thortveitite-type As₂Mg₂O₇ by HSE06 => electron effective mass m* 0.41 m_0
Ga2Al2PSb3 in P1, P1 order with 42% unlike pairs by PBEsol => formation energy from the elements -0.17 eV atom⁻¹
TlIrS2 in P63/mmc by HSE06 => computed Eg 0.54 eV
ZrO2 in P42/nmc by HSE06 => volume per atom 11.2 Å³/atom [measured: volume 11.16 Å³/atom (diffraction)]
NaSbTe₂ in Amm2, P1 order with 50% unlike pairs by PET-OMat-S (machine-learned potential) => formation energy from the elements -0.45 eV atom⁻¹
InAl4AsPSb3 in P1, P1 order with 80% unlike pairs by RS-DDH => computed Eg 1.21 eV
Mo₁₇O₄₇ in P2/m by MACE-MPA-0 (machine-learned potential) => volume per atom 14.3 Å³/atom
Al₂Mn₃Si in Cmmm by r2SCAN+rVV10 => formation energy from the elements -0.34 eV atom⁻¹
In5Sn3 in P4/mmm by LDA => volume per atom 25.1 Å³/atom
AgCuF₂S₂Sr₂ in P-4m2 by HSE06 => lattice parameter along the a axis 4.029 angstrom, lattice constant c 8.929 angstrom, density 5.142 g/cm^3, average nearest-neighbour interatomic distance 2.522 angstrom
MoO₈V₂ in P1, Cm order by MACE-MPA-0 (machine-learned potential) => volume per atom 13.7 Å³/atom [measured: MoO8V2 (Cmm2): volume 13.18 Å³/atom (diffraction)]
antifluorite Mg2Ge in Fm-3m, on the lattice of Mg2Si by r2SCAN => computed Eg 0.42 eV [measured: unstrained Mg2Ge (antifluorite, Fm-3m): band gap 0.54 eV (298 K)]
Y2Mn3CoSi4 in P-4m2 by PBEsol => density 5.723 g/cm^3, average nearest-neighbour interatomic distance 2.445 angstrom, lattice parameter along the a axis 3.863 angstrom, lattice constant c 9.994 angstrom, ⟨d⟩ from the Co site to its 4 NNs 2.276 angstrom
Br₁₄C₂₂ in C2/m by SCAN+rVV10 => computed minimum direct energy gap 2.210 eV
ScAgZnAl in F-43m by HSE06 (remark: without LO-TO splitting) => ω_max(Γ) 238 1/cm
In₃Pd₂Y₃ in P-62m, -2.4% biaxial strain in the (0001) plane, other dimensions held by HSEsol => computed Eg 0.00 eV